At the r2SCAN level, ordered Si0.5Ge0.5 in Imm2 shows a lowest optical phonon at the zone centre (negative if imaginary) of 107.7 cm⁻¹.

According to rev-vdW-DF2, carbon (C) in Fmmm (-1% strain applied along the [100] axis) has a volume of 9 Å³ per atom. Measurements on unstrained C (Fmmm) find a volume of 8.74 Å³/atom (diffraction).

According to LDA, ordered PtGe0.25Si0.75 in Pm has a volume of 15 Å³ per atom.

At the MACE-MPA-0 (machine-learned potential) level, GaAlO3 in R3c (+0.5% strain applied along the [1-100] axis) shows a volume of 9 Å³ per atom.

At the GFN1-xTB (tight binding) level, ordered Zr0.25Ti0.75O2 in P-4m2 (P = 8 GPa) shows a mean electron mass of 1.09 electron masses.

According to PBEsol, CdMgSSe in P3m1 has an energy of formation of -1.0 eV per atom.

At the vdW-DF2 level, rock-salt InN in Fm-3m (remark: doubtful) shows a density of states within about 0.2 eV of the Fermi level of 0.148 states/eV per atom.

According to PBE, spinel CdCr2S4 in Fd-3m (+2.25% biaxial strain in the (001) plane) (remark: doubtful) has a hole mass (harmonic mean over directions) of 1.946 m_e.

According to PBE, CsInCl4 in P42/nmc (P = 4 GPa) (remark: doubtful) has a hole mass (harmonic mean over directions) of 1.159 m_e.

At the PBE level, Nb2Mo2CN3 in P2/m shows a shortest distance from C to its first shell of neighbours of 2.168 Å and a longest distance from C to its first shell of neighbours of 2.204 Å.

At the PBE level, Sb2Se3 in P21/m shows a volume of 31 Å³ per atom. Experiment gives Sb2Se3 (Pnma) a volume of 26.92 Å³/atom (diffraction).

According to PBE+D3(BJ), ordered SnS1.5Se0.5 in Cm (Cm ordered phase, 38% dissimilar pairs) has an energy of formation of -0.5 eV per atom.

At the GFN1-xTB (tight binding) level, rocksalt lead monotelluride in Fm-3m (-0.75% strain applied along the [111] axis) shows a volume of 30 Å³ per atom. Experiment gives unstrained PbTe (Fm-3m) a volume of 33.36 Å³/atom (120 K, diffraction).

According to PBE, ordered Zr0.5Ti0.5O2 in P-4m2 (P = 20 GPa) (remark: doubtful) has a hole mass (harmonic mean over directions) of 1.269 m_e.

At the PBE+U level, double perovskite Ca2FeOsO6 shows a net moment of 0.2 μB per atom.

At the rigid-ion Morse (force field) level, lithium orthogermanate (Li4GeO4) in P-1 (-1% isotropic strain within the (001) plane) shows an energy relative to the unstrained cell of 0.820 meV/atom and a mean in-plane stress, positive in tension of -1.257 GPa.

At the PBEsol+D3(BJ) level, 4H-carborundum in P63mc (-1.6% isotropic strain within the (0001) plane) shows a calculated smallest direct gap of 3.172 eV. Experiment gives unstrained SiC (3C, F-43m) a smallest direct gap of 6.0 eV (298 K).

According to HSE06, Mn2BiCl in P-6m2 (remark: doubtful: the gap is so narrow that the bands may be crossed or inverted) has a calculated band gap of 0.1 eV.

According to MACE-MPA-0 (machine-learned potential), FeZn3Ni3Ge in P4mm has a volume of 13 Å³ per atom.

At the PBE level, VNi4Ga in P63mc shows a lattice constant a of 4.686 Å and a lattice constant c of 7.579 Å.

At the PET-OMat-S (machine-learned potential) level, Ga3AlN4 in P-43m (-1% biaxial strain in the (001) plane) shows an energy relative to the unstrained cell of 1.991 meV/atom and a mean in-plane stress, positive in tension of -2.791 GPa.

At the PET-OMat-S+D3(BJ) (machine-learned potential) level, AlInGa6Sb6As2 in Imm2 (-1.6% strain applied along the [010] axis) shows an energy relative to the unstrained cell of 1.729 meV/atom and a uniaxial stress, positive in tension of -1.240 GPa.

According to rSCAN, ordered Sn0.75Ge0.25O2 in P2 (+2% uniaxial deformation along [010], cell otherwise fixed) (remark: doubtful) has a hole mass (harmonic mean over directions) of 2.616 m_e.

According to PBE+D3, In2PI in R3m (P = 1 GPa) (remark: doubtful) has a mean electron mass of 0.38 electron masses.